{"compound": "IrNi3Si2", "space_group": "P-3m1", "system": "on the lattice of CoNi3Si2", "method": "WC", "calculated E_gap [eV]": 0.0}
{"compound": "orthorhombic HfTi₃O₈", "space_group": "Cmmm", "method": "r2SCAN0", "calculated E_gap [eV]": 4.6}
{"compound": "orthorhombic GaB₇N₄P₄", "space_group": "Pmm2", "method": "PBE+D3(BJ)", "remark": "doubtful: the gap is so narrow that the bands may be crossed or inverted", "calculated E_gap [eV]": 0.0}
{"compound": "cubic NiS", "space_group": "Fm3̄m", "system": "under biaxial strain of -1% in the (001) plane", "method": "WC", "calculated E_gap [eV]": 0.0, "observed": "unstrained NiS (hexagonal NiAs-type, low-temperature phase, P63/mmc): band gap 0.15 eV (single crystal, optical reflectivity)"}
{"compound": "bulk Janus 3R-MoSSe", "system": "2 GPa", "method": "optB88-vdW", "calculated E_gap [eV]": 0.5, "observed": "MoSSe (P3m1): optical gap 1.68 eV (film, 1 layer, photoluminescence)"}
{"compound": "trigonal Sn₈C₇Ge", "space_group": "P3m1", "method": "PBE", "calculated E_gap [eV]": 0.0}
{"compound": "CuAu-ordered GaInSb₂", "space_group": "P4̄m2", "method": "WC", "calculated E_gap [eV]": 0.0, "observed": "Ga0.5In0.5Sb (alloy, F-43m): band gap 0.34 eV"}
{"compound": "rock-salt AgBr", "space_group": "Fm3̄m", "method": "GW (G₀W₀@PBE)", "calculated E_gap [eV]": 1.8, "observed": "band gap 2.69 eV"}
{"compound": "hexagonal Na₃Bi", "space_group": "P6₃/mmc", "method": "HSE06", "calculated E_gap [eV]": 0.0, "observed": "Na3Bi (6-layer polytype, P63/mmc): band gap 0.07 eV (film, 4 layers, 4.5 K, scanning tunnelling spectroscopy)"}
{"compound": "monoclinic LuScTaNbO₈", "space_group": "P2", "method": "HSE06", "calculated E_gap [eV]": 5.3}
{"compound": "monoclinic ZrSiO₄", "space_group": "C2", "method": "PBE", "calculated E_gap [eV]": 4.8, "observed": "ZrSiO4 (amorphous): band gap 6.0 eV"}
{"compound": "hexagonal Al₂SeS", "space_group": "P6̄m2", "system": "lattice parameters set to Ga₂SeS values", "method": "HSE06@PBE", "calculated E_gap [eV]": 1.8}